tetragonal BiOBr (P4/nmm) was studied in vdW-DF3-opt2, where its atomic volume equals 21.0 A^3/atom. As measured, it has a volume of 20.64 Å³/atom (diffraction).
CsVO3 (Pbcm) was studied in AM05 (remark: it relaxed far from the starting structure), where its atomic volume equals 22.7 A^3/atom. When CsVO3 (Pbcm) is measured, the volume is 19.11 Å³/atom (diffraction).
Within r2SCAN+D4, stannite Cu2ZnSnSe4 is found to have a ΔE_f of -0.46 eV atom⁻¹. In experiments on Cu2ZnSnSe4 (I-4), the formation enthalpy is -391.91 kJ/mol (298 K, calorimetry from elements).
Within vdW-DF3-opt2, Ti2GeC MAX phase (P63/mmc) is found to have a bulk modulus B of 163 GPa. In experiments on it, the bulk modulus is 211 GPa (MAX phase).